Calculated properties

crystal & space group & system & lab value & functional & remark & result \\
\hline
ScInCu2O4 & P-31m & ε_[0001] = +1.5%, uniaxial & - & CHGNet 0.3.0+D3(BJ) (machine-learned potential) & - & volume 13.2 Å³/atom \\
BiSb & R3m & ε_[0001] = +3%, uniaxial & - & LDA & - & volume 31.8 Å³/atom \\
Ga2PdLi & Fm-3m & - & a = 6.055 Å (diffraction) & GGA-PBE & - & density 7.089 g/cm³; mean distance to the nearest neighbour 2.679 Å; lattice constant a 6.187 Å; mean distance from the Pd site to its 8 nearest neighbours 2.679 Å \\
AuAsP2O7 & C2 & using the AuSbP2O7 cell parameters & - & GGA-PBEsol & - & mean distance to the nearest neighbour 1.650 Å; mean distance from the As site to its 6 nearest neighbours 2.247 Å \\
CrMgO2 & P4/mmm & - & - & SCAN & not the ground state & net magnetic moment 0.78 μB/atom \\
HfSiC2 & P3m1 & - & - & PET-MAD-S 1.6 (machine-learned potential) & - & elastic constant C44 50.03 GPa; Poisson's ratio (Hill average) 0.290 \\
CuO & P42/mmc & - & CuO (C2/c): density 6.49 g/cm³ & GGA-PBE & - & lattice constant a 2.958 Å; lattice constant c 5.178 Å; density 5.829 g/cm³; mean distance to the nearest neighbour 1.966 Å \\
Ti2SrBaO6 & Pm & ε_[010] = +1.5%, uniaxial & - & GGA-PBEsol & doubtful: the cells may differ in a second way, such as a distortion that only some of them made, so their differences needn't come from the stated change & lattice constant a 3.948 Å; lattice constant c 3.923 Å; mean distance to the nearest neighbour 2.089 Å; shortest distance from Ti to its first shell of neighbours 1.882 Å; longest distance from Ti to its first shell of neighbours 2.067 Å; mean transverse strain -0.509 % \\
Mo3S4Se2 & - & freestanding sheet & - & GGA-PBE & - & mean electron effective mass 0.52 m_e \\
InBP2 & P-4m2 & - & - & LDA & - & lowest optical phonon at the zone centre (negative if imaginary) 42.01 cm⁻¹ \\
WTaS4 & P-6m2 & biaxial ε∥ = +3%, (0001) plane & - & PBE+D3(BJ) & - & lattice constant a 3.325 Å; lattice constant c 11.95 Å; density 7.155 g/cm³; mean distance to the nearest neighbour 2.459 Å; shortest distance from Ta to its first shell of neighbours 2.472 Å; longest distance from Ta to its first shell of neighbours 2.472 Å \\
SnGeSi3 & R3m & biaxial ε∥ = +2%, (0001) plane & - & GGA-PBE & - & volume 24.9 Å³/atom \\
NbHfO4 & P-4m2 & - & - & r²SCAN & - & volume 10.9 Å³/atom \\
CrTi2N3 & P-3m1 & - & - & AM05 & - & density of states within about 0.2 eV of the Fermi level 0.499 states/eV per atom; spin polarisation near the Fermi level 17.49 %; largest spin moment on one atom 1.994 μB \\
MgCd2SSe2 & Imm2 & -2.4% biaxial strain in the (001) plane & - & HSE03 & - & theoretical smallest direct gap 1.929 eV \\
Ba2HfZrO6 & P4/mmm & at 6 GPa & - & GGA-PBEsol & doubtful & hole mass (harmonic mean over directions) 1.182 m_e \\